First-principles data

With r²SCAN+rVV10, we obtain for the (11-20) surface of Be2Hf in P6/mmm (5.7 Å film) a calculated band gap E_g of 0.00 eV. Calculations on Ti3Ir2CoGa2Al in #38 with r2SCAN meta-GGA yield a calculated band gap E_g of 0.00 eV. With HSEsol, we obtain for Rb2ZrCl4Br2(010) surface in #12 (t_film = 14.5 Å) a calculated band gap E_g of 4.47 eV. Experiment gives bulk Rb2ZrCl4Br2 (alloy, Fm-3m) an optical gap of 3.78 eV (optical band gap). With HSEsol, we obtain for AgCu2AsS4 in #31 a calculated band gap E_g of 1.55 eV. With M11-L, we obtain for Zr2WTiTe8 in C2/m a calculated band gap E_g of 0.00 eV. With r²SCAN-L, we obtain for Li4IrO5(110) surface in #87 (t_film = 9.4 Å) a calculated band gap E_g of 0.00 eV. With HSE12, we obtain for YCo2BGe in #107 a calculated band gap E_g of 0.00 eV. Calculations on a (100)-oriented film of Pt4Ni4Ga (thickness t ≈ 8 Å (ordered-cell indices)) with HSE06 hybrid DFT yield a calculated band gap E_g of 0.00 eV. With HSE06 hybrid DFT, we obtain for the (100) surface of RbCrI3 in C2/m (13.6 Å film) (remark: doubtful: the cell's symmetry or starting geometry may have kept it from a lower structure) a calculated band gap E_g of 1.46 eV. With BEEF-vdW, we obtain for CuIn6Sb2(10-10) surface in #189 (t_film = 13.6 Å) a calculated band gap E_g of 0.00 eV. With sX-LDA, we obtain for PbSn2S3(11-20) surface in #164 (t_film = 4.1 Å) a calculated band gap E_g of 1.69 eV. Calculations on Sr2CoTcO6 in #87 with DFT (PBEsol) (remark: not the ground state) yield a calculated band gap E_g of 0.00 eV.